DFT results

MgTe (Fm-3m) (at 2 GPa) was studied in MN12-SX, where its calculated lowest direct bandgap equals 3.550 eV. When MgTe (F-43m) at ambient pressure is measured, the band gap is 3.5 eV (quoted in the Experimental column of Table 1).
rhombohedral ordered Mg$_{0.25}$Hg$_{0.5}$Zn$_{0.25}$S (No. 160) was studied in HISS, where its lowest zone-center optical phonon frequency (negative if imaginary) equals 25.72 cm^-1.
Within TASK, rhombohedral Hg$_2$Pb$_3$Se$_2$Te$_3$ (No. 160) is found to have an electronic DOS in a window of about ±0.2 eV centered on the Fermi energy of 0.200 states/eV per atom.
Within r2SCAN, orthorhombic AgCd$_2$GaTe$_4$ (No. 31) is found to have a hole effective mass m$_h$* harmonically averaged over directions of 0.238 m_0.
tetragonal CHf$_3$N$_3$Ti (No. 123) was studied in PBEsol, where its compression modulus equals 272 GPa.
rhombohedral In$_2$O$_6$Zn$_3$ (No. 160) was studied in optB88-vdW, where its calculated lowest direct bandgap equals 0.748 eV. In experiments on In2O6Zn3 (lamellar, wurtzite-type ZnO slabs interspersed with InO3 lamella, R-3m), the band gap is 2.6 eV.
tetragonal As$_2$NaNiV (No. 119) was studied in MACE-MPA-0 (machine-learned potential) (remark: without LO-TO splitting), where its highest optical phonon frequency at Γ equals 227 cm^-1.
Al4N3As (R-3m) was studied in r2SCAN, where its lowest zone-center optical phonon frequency (negative if imaginary) equals -148.0 cm^-1.
cubic GeLiNiSc (No. 216) was studied in mBEEF, where its E$_f$ equals -0.7 eV per atom.
Within TASK, rhombohedral InS$_2$Y (No. 166) is found to have a hole effective mass m$_h$* harmonically averaged over directions of 0.303 m_0.
triclinic CuO$_6$Sc$_3$ (No. 2) (+3% equibiaxial strain in (010), other strain components zero) was studied in DD-r2SCANH, where its calculated energy band gap equals 2.1 eV.
Within OFR2, hexagonal YZn$_6$Zr (No. 187) (remark: doubtful: it includes the strain energy of another functional's geometry) is found to have an E$_f$ of -0.3 eV per atom.
orthorhombic GaGe$_4$Mn$_4$Zn$_3$ (No. 38) was studied in MACE-MPA-0 (machine-learned potential), where its compression modulus equals 83 GPa.
Within HSE06, triclinic AuHSe (No. 2) is found to have an electronic DOS in a window of about ±0.2 eV centered on the Fermi energy of 0.033 states/eV per atom.
tetragonal Au$_2$GaMg (No. 123) was studied in PBEsol (remark: doubtful), where its average band velocity magnitude at E$_F$ equals 11.73 10⁵ m/s.
Within LDA, Ga2AlBN4 (P-42m) is found to have an E$_f$ of -1.0 eV per atom.